Computed values

With PBEsol, we obtain for cubic PbTiO3 (Pm-3m) (at 16 GPa) a theoretical band gap of 1.44 eV.
With PBE, we obtain for AgYOS (Pmm2) a hole mass (harmonic mean over directions) of 1.086 m_e.
Calculations on Cd3MnSe4 (Pmm2, No. 25) with r2SCAN yield an electron effective mass of 0.14 electron masses.
Calculations on Cu3CTe (Amm2, No. 38) with r2SCAN yield a density of states within about 0.2 eV of the Fermi level of 0.467 states/eV per atom.
Calculations on NiZnInSb (P3m1, No. 156) (+1% biaxial strain parallel to (0001)) with PBE yield a strain normal to the (0001) plane of -0.582 %.
Calculations on InAl3P2As2 (Pmm2, No. 25) (-1.6% strain applied along the [100] axis) with r2SCAN yield a hole mass (harmonic mean over directions) of 0.293 m_e, an energy relative to the unstrained cell of 2.198 meV/atom and a uniaxial stress, positive in tension of -1.928 GPa.
With GW (G0W0 from PBE), we obtain for AlB3N4 (P-6m2, No. 187) a theoretical band gap of 4.70 eV.
Calculations on ZnHgSeTe (P3m1) with PBE yield a formation energy of -0.37 eV per atom.
Experimentally, Zn3As2 (Pn-3m) has a volume of 19.61 Å³/atom (diffraction). Calculations on Zn3As2 (Pn-3m, No. 224) with PBEsol yield a volume of 19.9 Å³ per atom.
Calculations on KNaO (F-43m, No. 216) (at 20 gigapascals) with PBEsol yield a volume of 13.5 Å³ per atom.
Calculations on La2NiTiO6 (P4/mmm, No. 123) with PBEsol yield a density of 6.923 g/cm³, a mean distance to the nearest neighbour of 2.063 Å, a lattice constant a of 3.871 Å, a lattice constant c of 7.689 Å and a mean distance from the Ti site to its 6 nearest neighbours of 1.926 Å.
With PBEsol, we obtain for monoclinic LiBO2 a static dielectric constant of 5.4.
With PBEsol, we obtain for Ta3V7Ge6 (P-62m) a lattice constant a of 7.358 Å, a lattice constant c of 4.941 Å, a density of 9.572 g/cm³ and a mean distance to the nearest neighbour of 2.512 Å.
Calculations on ordered WS0.75Se1.25 (P3m1, No. 156) (ordered P3m1 structure with 10% unlike-atom pairs) with PBE+D3(BJ) yield a volume of 18.9 Å³ per atom.
Calculations on thortveitite (Sc2Si2O7) (C2/m) (-2% biaxial strain in the (001) plane) with PET-OMAD-S (machine-learned potential) yield an energy relative to the unstrained cell of 6.563 meV/atom and a mean in-plane stress, positive in tension of -4.710 GPa.
With GW (G0W0 from PBE), we obtain for rock-salt KH a theoretical band gap of 5.95 eV.
With PBE, we obtain for beta-AuCd (+0.8% biaxial strain parallel to (001)) a density of states within about 0.2 eV of the Fermi level of 0.253 states/eV per atom, a mean Fermi velocity of 14.97 10⁵ m/s, an energy relative to the unstrained cell of 0.564 meV/atom and a mean in-plane stress, positive in tension of 0.360 GPa.
When MnSe (P63mc) is measured, the volume is 24.70 Å³/atom (diffraction). Calculations on NiAs-type MnSe with PET-OMat-S (machine-learned potential) yield a volume of 19.1 Å³ per atom.
Calculations on Ga5AlP2As4 (R3, No. 146) (at 2 gigapascals) with HSE06@PBE yield a theoretical band gap of 1.73 eV.
With r2SCAN, we obtain for LaAsAl2O6 (R32, No. 155) a volume of 10.4 Å³ per atom.
Calculations on Ge2Ga2Se5 (P-3m1) with LDA yield a density of states within about 0.2 eV of the Fermi level of 0.216 states/eV per atom, an elastic constant C11 of 88.69 GPa, an elastic constant C12 of 55.57 GPa, an elastic constant C13 of 30.19 GPa, an elastic constant C33 of 57.86 GPa and an elastic constant C44 of 5.98 GPa.
With PET-OMAD-S (machine-learned potential), we obtain for Ca2ZnO2Cl2 (I4/mmm, No. 139) a lowest optical phonon at the zone centre (negative if imaginary) of 98.10 cm⁻¹.
With HSE06@PBE, we obtain for Ge3Si3N8 (P-6) (-3% biaxial strain in the (0001) plane) a theoretical smallest direct gap of 5.027 eV.
Calculations on ZrVNiSi2 (I-4m2) with SevenNet-0 (machine-learned potential) yield a volume of 14.8 Å³ per atom.